According to PBE+D3, rock-salt cerium phosphide has a cell volume per atom of 24 Å³/atom. In the lab, it shows a volume of 25.63 Å³/atom (diffraction).

At the DFT-LDA level, ZrPI (space group P3m1) shows a formation energy per atom of -1.0 eV per atom.

According to Tersoff (force field), orthorhombic ordered Ge₀.₃₇₅Si₀.₆₂₅ (space group Pmm2, no. 25) (+1.5% biaxial strain parallel to (001)) (remark: without LO-TO splitting) has a highest phonon wavenumber at q = 0 (without LO–TO splitting) of 498 cm⁻¹.

According to DFT (PBE), orthorhombic SrPbO₃ (strontium plumbate) (space group Cmcm, no. 63) has a formation energy per atom of -1.7 eV per atom. As measured, SrPbO3 (Pnma) has a formation enthalpy of -949.4 kJ/mol (powder, 298.15 K, isoperibol solution calorimetry in 6M HCl).

At the DFT (PBEsol) level, monoclinic CuCr₂O₃ (space group C2/m, no. 12) shows a crystal density of 5.984 g/cc, a mean nearest-neighbour distance of 2.007 Å, a length of lattice vector a of 5.438 Å, a lattice constant b of 8.799 Å, a c-axis lattice parameter of 5.385 Å and an angle β between the conventional lattice vectors a and c of 111.8 °.

According to PET-OMat-S (machine-learned potential), cubic ordered Si₀.₅Sn₀.₅ (space group Fm-3m, no. 225) has an energy relative to the Amm2 phase of 18.64 meV atom⁻¹.

According to r2SCAN meta-GGA, wurtzite indium phosphide (space group P6₃mc, no. 186) has a cell volume per atom of 26 Å³/atom. When InP (F-43m) is measured, the volume is 25.27 Å³/atom (diffraction).

According to DFT (PBE), MoWN2 (space group P-3m1) has a crystal density of 12.61 g/cc, a mean nearest-neighbour distance of 2.176 Å, a length of lattice vector a of 2.856 Å and a c-axis lattice parameter of 22.95 Å.

According to DFT (PBEsol), Hf2TiGeO8 (space group P2) (+1.5% uniaxial strain along [001], other dimensions held) has a theoretical minimum direct band gap of 3.075 eV.

At the SevenNet-0 (machine-learned potential) level, tetragonal Pb₂HfTiO₆ (space group P4/mmm, no. 123) (under an applied pressure of 3 GPa) shows a cell volume per atom of 13 Å³/atom.

According to DFT (PBEsol), trigonal Mg₂ZnO₃ (space group P-3m1, no. 164) (+0.75% biaxial strain parallel to (0001)) has a static relative permittivity of 15.

According to DFT (PBEsol), monoclinic ZrSiN₂O (space group Cc, no. 9) (at the lattice parameters of GeSiN₂O) has a hole conductivity effective mass (directional harmonic mean) of 1.154 m_0.

According to DFT (PBEsol), CsAuO (space group Cmcm) has a direction-averaged optical dielectric constant of 4.033.

At the DFT (PBEsol) level, Fe3NiB4 (space group Imm2) shows a length of lattice vector a of 2.912 Å, a lattice constant b of 2.912 Å, a c-axis lattice parameter of 14.66 Å, a crystal density of 7.197 g/cc and a mean nearest-neighbour distance of 1.947 Å.

According to DFT (PBEsol), monoclinic SiZr₂TiO₈ (space group C2/m, no. 12) has a theoretical band gap of 1.5 eV.

At the DFT-LDA level, orthorhombic HfWTi₂O₈ (space group Pmm2, no. 25) (+1.5% biaxial strain parallel to (001)) shows a density of electronic states g(E) within roughly 0.4 eV on either side of the Fermi level of 0.146 states/eV per atom.

According to DFT-LDA, Si5C7 (space group Amm2) (at 2 GPa) (remark: doubtful) has a density of electronic states g(E) within roughly 0.4 eV on either side of the Fermi level of 0.185 states/eV per atom.

At the DFT (PBEsol) level, orthorhombic ordered TiSi₀.₇₅Ge₀.₂₅ (space group Fmmm, no. 69) (-1.2% uniaxial deformation along [001]) shows a density of electronic states g(E) within roughly 0.2 eV on either side of the Fermi level of 0.574 states/eV per atom, an elastic strain energy of 0.616 meV atom⁻¹ and an axial stress under uniaxial loading (tensile positive) of -1.112 GPa.

At the SevenNet-0 (machine-learned potential) level, monoclinic ZrSiO₄ (zirconium silicate) (space group C2, no. 5) shows a formation energy per atom of -3.0 eV per atom. Experiment gives ZrSiO4 (zircon, I41/amd) a formation enthalpy of -2033.4 kJ/mol, or -3.5125 eV/atom (298 K).

According to DFT (PBEsol), tetragonal MnCoAs (space group P4/nmm, no. 129) (+2% biaxial strain parallel to (001)) has a length of lattice vector a of 3.655 Å, a c-axis lattice parameter of 5.828 Å, a crystal density of 8.052 g/cc, a mean nearest-neighbour distance of 2.375 Å, a distance from cobalt to the closest atom in its first coordination shell of 2.354 Å and a distance from cobalt to the furthest atom in its first coordination sphere of 2.656 Å.

At the DFT (PBEsol) level, tetragonal BaPbTi₂S₆ (space group P4/mmm, no. 123) shows a density of electronic states g(E) within roughly 0.2 eV on either side of the Fermi level of 0.280 states/eV per atom.

According to DFT (PBE), orthorhombic ZrSi₂O₆ (space group C222, no. 21) has a formation energy per atom of -2.9 eV per atom.

According to HSE06@PBE, orthorhombic CaCO₃ (calcium carbonate) (space group Pnma, no. 62) has a theoretical band gap of 6.9 eV.

According to PBE+D3(BJ), TaWS2Se2 (space group P3m1) has a cell volume per atom of 19 Å³/atom.